Calculated properties

PBEsol+D3(BJ) predicts that Ca2Zn3O5 in R3m has a calculated band gap of 1.3 eV. PBE+D3(BJ) gives Sb2Te3 in Pnma a lattice constant a of 12.49 Å, a lattice constant b of 4.217 Å, a lattice constant c of 12.02 Å, a density of 6.572 g/cm³ and a mean distance to the nearest neighbour of 2.911 Å. Measurements on Sb2Te3 (tetradymite, R-3m) find a density of 6.44 g/cm³. DFT-PBE gives MoWFe2Ga4Ge4 in I-42m, No. 121 a magnetic moment of 0.4 μB per atom. DFT-PBEsol gives MnP-type FeP in Pnma, No. 62 a largest spin moment on one atom of 0.582 μB. Measurements on FeP (Pnma) find an ordered moment of 0.37 μB (for Fe, 4.2 K, Fe II site). revTPSS gives cubic PbZrO3 (initial space group: Pm-3m) a volume of 14 Å³ per atom. As measured, PbZrO3 (Pbam) has a volume of 14.27 Å³/atom (100 K, diffraction). DFT-PBEsol predicts that AgGaSeTe in Cm, No. 8 (-0.8% uniaxial strain parallel to [001]) has a density of states within about 0.2 eV of the Fermi level of 0.419 states/eV per atom, a mean Fermi velocity of 6.827 10⁵ m/s, an energy relative to the unstrained cell of 0.249 meV/atom and a uniaxial stress, positive in tension of -0.283 GPa. DFT (LDA) gives In2SeS in R3m, No. 160 ([1-100], [0001] shear strain component = +1.12%) an energy relative to the unstrained cell of 0.160 meV/atom and a shear stress of 0.171 GPa. DFT-HSE06 gives a free-standing 2D crystal of aluminum vanadium telluride (AlVTe4) a largest spin moment on one atom of 1.643 μB. DFT-PBEsol gives Ba2CaWO6 in I4/m (-1.5% biaxial strain in the (110) plane) (remark: doubtful) a hole mass (harmonic mean over directions) of 2.241 m_e. DFT (LDA) predicts that indium gallium nitride (InGaN2) in P-4m2, No. 115 has a volume of 13 Å³ per atom. revPBE gives L12 Pt3In in Pm-3m, No. 221 (+1.6% isotropic strain within the (111) plane) a calculated band gap of 0.0 eV. When unstrained Pt3In (Cu3Au type, Pm-3m) is measured, the band gap is 0 eV (a metal, no gap). PET-OMAD-S (machine-learned potential) predicts that potassium sulfide (K2S3) in Cmc2_1, No. 36 (-1.5% isotropic strain within the (001) plane) has a volume of 26 Å³ per atom. Measurements on unstrained K2S3 (Cmc21) find a volume of 27.08 Å³/atom (diffraction). MACE-MPA-0 (machine-learned potential) gives YScIn2N4 in Imma (Imma order with 46% unlike pairs) a volume of 13 Å³ per atom. DFT-PBEsol predicts that indium gallium aluminum arsenide (InGa2Al2As5) in Cm, No. 8 (-2% uniaxial strain parallel to [010]) has a volume of 24 Å³ per atom. SCAN gives alpha-cristobalite SiO2 a calculated smallest direct gap of 6.092 eV. When SiO2 (P42/mnm) is measured, the optical gap is 8.75 eV (single crystal, 290 K, optical absorption threshold). DFT-PBEsol gives scandium gallium nitride (ScGaN2) in R-3m, No. 166 a volume of 10 Å³ per atom. AM05 predicts that tantalum vanadium oxide (TaVO5) in Pmn2_1, No. 31 has a calculated band gap of 1.7 eV. PET-OMat-S (machine-learned potential) predicts that MnZr2Al intermetallic in Fm-3m, No. 225 has a volume of 18 Å³ per atom. TPSS predicts that Nb3W3C5 in Cm (remark: doubtful: it includes the strain energy of another functional's geometry) has a formation energy of -0.3 eV per atom. rigid-ion Morse (force field) gives h-MgO in P63/mmc (started as wurtzite) an energy relative to the P63/mmc structure of 0.00 meV/atom. DFT-PBE predicts that hafnium niobium nitride (Hf5Nb2N7) in C2/m, No. 12 has a mean distance from the Hf site to its 6 nearest neighbours of 2.253 Å. PW91 gives Pt2Cu3Al3 intermetallic in P-6m2, No. 187 a calculated band gap of 0.0 eV. PBE+D3 gives indium gallium aluminum oxide (In2GaAlO6) in R3, No. 146 (remark: doubtful) a hole mass (harmonic mean over directions) of 1.975 m_e. r2SCAN+rVV10 predicts that a free-standing 2D crystal of tin zinc oxide (Sn3ZnO4) (+1.5% in-plane biaxial strain) (remark: doubtful) has an electron affinity of 2.7 eV.